Calculated properties

HSE06 hybrid DFT gives monoclinic CaCuP2O7 (P21/c) (on the r2SCAN+D3 structure) (remark: on the structure from r²SCAN+D3, of the electrons alone, at long wavelengths) a RI of 1.69 and a Δn of 0.0585.
In experiments on MnSn2 (I4/mcm), a = 6.66 Å (tI12). r2SCAN meta-GGA predicts that tetragonal MnSn2 (I4/mcm) has an a of 6.757 Å and a c lattice constant of 5.687 Å.
Experimentally, MnS (Fm-3m) has a = 5.223 Å (rock salt, 298 K, X-ray diffraction). B3LYP predicts that alabandite (MnS) has an a of 5.274 Å.
DFT (PBEsol) gives L21 Fe2VSn (remark: in its own antiferromagnetic order) a magnetic moment of 0.00 μ_B/atom.
revPBE+D3 gives B2 RuAl an elastic tensor component C33 of 356 GPa, an elastic tensor component C44 of 147 GPa and an elastic tensor component C66 of 147 GPa.
Experimentally, PbB4O7 (Pmn21) has a volume of 8.58 Å³/atom (293 K, diffraction). HSE06 hybrid DFT gives PbB4O7 (Pmn21) a volume per atom of 8.6 Å^3/atom.
As measured, Ti4Ni2O (Fd-3m) has a = 11.3 Å (E9_3). optB86b-vdW gives eta-carbide-type Ti4Ni2O an a of 11.241 Å.
vdW-DF3-opt2 predicts that orthorhombic Ba4Ru3O10 (Cmce) has a volume per atom of 14.6 Å^3/atom.
Measurements on Dy2O3 (Ia-3) find a volume of 15.01 Å³/atom (diffraction). LAK predicts that bixbyite Dy2O3 has a volume per atom of 15.2 Å^3/atom.
As measured, Eu3Fe5O12 (Ia-3d) has a C44 of 76.2 GPa (ultrasonic velocities). r²SCANh gives europium iron garnet (Eu3Fe5O12) an elastic tensor component C33 of 271 GPa, an elastic tensor component C44 of 74.1 GPa and an elastic tensor component C66 of 74.1 GPa.
In the lab, Co2TiSi (Fm-3m) shows a = 5.743 Å. optB88-vdW predicts that full-Heusler Co2TiSi has an a of 5.745 Å.
LAK gives eitelite Na2Mg(CO3)2 a G (polycrystalline average) of 45.5 GPa, an isotropic modulus of elasticity E of 116 GPa, a ν (polycrystalline) of 0.279, an elastic tensor component C11 of 207 GPa, an elastic tensor component C12 of 58.6 GPa and an elastic tensor component C13 of 43.2 GPa.
r²SCANh gives hexagonal ReB4 (P63/mmc) a bulk modulus of 332 GPa.
In the lab, YIr (Pm-3m) shows a formation enthalpy of -132 kJ/mol (powder, direct synthesis calorimetry at 1473 K). vdW-DF2 gives B2 YIr a formation energy from the elements of -1.04 eV per atom.
Experimentally, TmPO4 (I41/amd) has a = 6.829, c = 5.98 Å (diffraction). rVV10 gives tetragonal TmPO4 (I41/amd) an a of 6.865 Å and a c lattice constant of 6.043 Å.
In experiments on KV2O4(IO3)3 (Ima2), the volume is 15.30 Å³/atom (293 K, diffraction). LAK gives KV2O4(IO3)3 (Ima2) a volume per atom of 15.6 Å^3/atom.
In the lab, CrCl3 (R-3) shows a saturation moment per atom of 0.72 μB (in a saturating field, magnetometry). MS2 predicts that CrCl3 (C2/m) has a magnetic moment of 0.75 μ_B/atom.
r2SCAN meta-GGA predicts that skutterudite PrRu4P12 has a ν (polycrystalline) of 0.237.
In experiments on PtSb2 (Pa-3), the Debye temperature is 330 K (pyrite, single crystal, 0 K, calorimetric, approximate). HSEsol predicts that pyrite-type PtSb2 has a characteristic Debye temperature Θ of 315 K.
Experimentally, Zr3Au (Pm-3n) has a = 5.482 Å (A15). vdW-DF3-opt2 predicts that A15 Zr3Au (Pm-3n) has an a of 5.477 Å.
r²SCAN+rVV10 with independent particles and HSE06's gap gives alpha-GeSe (Pnma) (on the r2SCAN+rVV10 structure) a clamped-ion dielectric permittivity ε(∞) of 12.4.
optB86b-vdW gives cubic CeOs4P12 (Im-3) a local spin moment on Ce of 0.00 Bohr magnetons.
MS2 predicts that matlockite-type PbBrF has an elastic tensor component C33 of 30.6 GPa, an elastic tensor component C44 of 19.3 GPa and an elastic tensor component C66 of 29.8 GPa.
Experiment gives Ba2In2Se5 (Pbca) a = 12.225, b = 13.657, c = 13.182 Å (diffraction, on the paper's own axes). MS2 gives orthorhombic Ba2In2Se5 (Pbca) an a of 12.348 Å, a lattice parameter b of 13.722 Å and a c lattice constant of 13.256 Å.
DFT (PBEsol) predicts that hexagonal Co2Al5 (P63/mmc) has a local spin moment on Co of 0.00 Bohr magnetons.
In experiments on CdSe (P63mc), the shear modulus is 15.3 GPa, the Young's modulus is 50 GPa, the Poisson's ratio is 0.38 (polycrystal, 295 K, from pulse-echo speeds of sound), the C11 is 74.9 GPa (single crystal, 298 K), the C12 is 45.2 GPa (hexagonal, point group 6mm, single crystal) and the C13 is 39.3 GPa (hexagonal, point group 6mm, single crystal). HSEsol predicts that wurtzite CdSe (P63mc) has a G (polycrystalline average) of 16.6 GPa, an isotropic modulus of elasticity E of 45.4 GPa, a ν (polycrystalline) of 0.363, an elastic tensor component C11 of 78.7 GPa, an elastic tensor component C12 of 46.4 GPa and an elastic tensor component C13 of 39.6 GPa.
Experimentally, MnPtGa (P63/mmc) has a = 4.334, c = 5.583 Å (single crystal, 300 K, single-crystal X-ray diffraction). r²SCAN+rVV10 predicts that Ni2In-type MnPtGa has an a of 4.312 Å and a c lattice constant of 5.541 Å.
In the lab, USi3 (Pm-3m) shows a formation enthalpy of -132.2 kJ/mol (direct-reaction calorimetry). DFT (PBE) predicts that USi3 (Pm-3m) has a formation energy from the elements of -0.38 eV per atom.
BLYP predicts that spinel CdCr2O4 (Fd-3m) has a theoretical minimum direct energy gap of 1.50 eV.
Experiment gives CdS (P63mc) a volume of 25.12 Å³/atom (diffraction). HSEsol predicts that hexagonal CdS has a volume per atom of 24.6 Å^3/atom.
OFR2 gives SnP2S6 (R3) a formation energy from the elements of -0.31 eV per atom.
When Pb4(BO3)2(SO4) (P21/c) is measured, the volume is 14.55 Å³/atom (294 K, diffraction). revTPSS gives monoclinic Pb4(BO3)2(SO4) (P21/c) a volume per atom of 14.9 Å^3/atom.